{"compound": "(11-20) SnPb2STe2 surface", "space_group": "P-3m1", "system": "8.8 Å thick film", "method": "r2SCAN meta-GGA", "calculated E_g (direct) [eV]": 1.127}
{"compound": "(11-20) TlSbTeO6 surface", "space_group": "P312", "system": "5.3 Å thick film", "method": "EV93", "calculated E_g (direct) [eV]": 2.507}
{"compound": "SnZnO3", "space_group": "R3m", "system": "two-dimensional (2D) nanosheet, 2 layers thick", "observed": "bulk SnZnO3 (R-3): band gap 3.7 eV (powder, optical absorption)", "method": "HSE06+D3(BJ)", "calculated E_g (direct) [eV]": 0.269}
{"compound": "AgGaO2", "space_group": "Pna21", "system": "(100) surface, 8.2 Å film", "observed": "bulk AgGaO2 (β, Pna21): band gap 2.1 eV", "method": "r2SCAN+rVV10", "calculated E_g (direct) [eV]": 0.822}
{"compound": "SrGeV2O8", "space_group": "C2/m", "method": "BLYP", "calculated E_g (direct) [eV]": 3.422}
{"compound": "(010) Ti2HfGeO8 surface", "space_group": "Immm", "system": "9.7 Å thick film", "method": "HSE06 hybrid DFT", "calculated E_g (direct) [eV]": 3.105}
{"compound": "(100) GaIn2P2As surface", "space_group": "I-4m2", "system": "8.2 Å thick film", "method": "DFT (PBEsol)", "calculated E_g (direct) [eV]": 1.015}
{"compound": "(110) HgSb2 surface", "space_group": "I4_1/amd", "system": "8.2 Å thick film", "method": "HSE06 hybrid DFT", "calculated E_g (direct) [eV]": 0.886}
{"compound": "(110) RhRb3H6 surface", "space_group": "Fm-3m", "system": "6.1 Å thick film", "method": "MS0", "calculated E_g (direct) [eV]": 2.382}
{"compound": "(11-20) NaCsPH surface", "space_group": "P3m1", "system": "15.2 Å thick film", "method": "r2SCAN+D3(BJ)", "calculated E_g (direct) [eV]": 1.322}
{"compound": "(110) ZnHgSSe surface", "space_group": "P222_1", "system": "4.1 Å thick film", "method": "GLLB-SC", "calculated E_g (direct) [eV]": 3.167}
{"compound": "HfTeSe4", "space_group": "P2/m", "system": "two-dimensional (2D) nanosheet, 4 layers thick", "method": "r2SCAN+D3(BJ)", "calculated E_g (direct) [eV]": 1.069}
{"compound": "(11-20) BaKSb surface", "space_group": "P6_3/mmc", "system": "8.9 Å thick film", "method": "HSE06 hybrid DFT", "calculated E_g (direct) [eV]": 0.611}
{"compound": "BaSiO3", "space_group": "P2_12_12_1", "method": "PBEsol+D3", "calculated E_g (direct) [eV]": 4.766}
{"compound": "Cd4AsSe2I", "space_group": "I-42m", "method": "DFT-LDA", "calculated E_g (direct) [eV]": 0.160}
{"compound": "(110) Rb2Te5 surface", "space_group": "C2/m", "system": "13.5 Å thick film", "method": "HSE06 hybrid DFT", "calculated E_g (direct) [eV]": 1.558}
{"compound": "(11-20) Al2AsSb surface", "space_group": "P3m1", "system": "4.2 Å thick film", "method": "DFT-LDA", "calculated E_g (direct) [eV]": 1.779}
{"compound": "Tl4InBr5", "space_group": "I4/m", "system": "(100) surface, 10.3 Å film", "method": "HSE12s+SOC", "calculated E_g (direct) [eV]": 2.855}
{"compound": "CdZn4SeTe4", "space_group": "R3m", "method": "TM", "calculated E_g (direct) [eV]": 0.588}
{"compound": "Ag2Se", "space_group": "Pnma", "observed": "Ag2Se (P212121): band gap 0.2 eV (polycrystal)", "method": "HLE16", "calculated E_g (direct) [eV]": 0.392}
{"compound": "Ga2Al3As3Sb2", "space_group": "Imm2", "system": "(010) surface, 8.3 Å film", "method": "r2SCAN meta-GGA", "calculated E_g (direct) [eV]": 1.206}
{"compound": "(100) PbO2 surface", "space_group": "Pnma", "system": "4.1 Å thick film", "method": "HSE06 hybrid DFT", "calculated E_g (direct) [eV]": 1.229}
{"compound": "(001) scheelite-type VScO4 surface", "space_group": "I4_1/a", "system": "10.5 Å thick film", "observed": "bulk VScO4 (I41/amd): optical gap 3.49 eV (77 K, lowest band of the luminescence excitation spectrum)", "method": "HSE06 hybrid DFT", "calculated E_g (direct) [eV]": 4.130}
{"compound": "(100) Ca2CdSbBi surface", "space_group": "Cmc2_1", "system": "9.3 Å thick film", "method": "HISS", "calculated E_g (direct) [eV]": 0.818}
{"compound": "(100) orthorhombic W3In2O12 surface", "system": "13.5 Å thick film", "method": "HSE06 hybrid DFT", "calculated E_g (direct) [eV]": 5.595}
{"compound": "InAlO3", "space_group": "R3c", "method": "r2SCAN+D3(BJ)-ATM", "calculated E_g (direct) [eV]": 3.224}
{"compound": "Cs2SeCl6", "space_group": "Fm-3m", "system": "(110) surface, 7.3 Å film", "method": "HSE06 hybrid DFT", "calculated E_g (direct) [eV]": 3.915}
{"compound": "(100) CuCs2BrCl6 surface", "space_group": "I4/mmm", "system": "3.7 Å thick film", "method": "r2SCAN meta-GGA", "calculated E_g (direct) [eV]": 0.305}
{"compound": "SrGeN2", "space_group": "P2_1/c", "method": "DFT (PBEsol)", "calculated E_g (direct) [eV]": 2.722}
{"compound": "Al2CuAsSe2", "space_group": "I-4m2", "method": "PBEsol+D3(BJ)", "calculated E_g (direct) [eV]": 0.771}
{"compound": "(010) SnPbSSe surface", "space_group": "P2_1/m", "system": "6.3 Å thick film", "method": "HSE06 hybrid DFT", "calculated E_g (direct) [eV]": 1.412}
{"compound": "SrAuP", "space_group": "P213", "system": "(001) surface, 9.8 Å film", "method": "HSEsol", "calculated E_g (direct) [eV]": 1.032}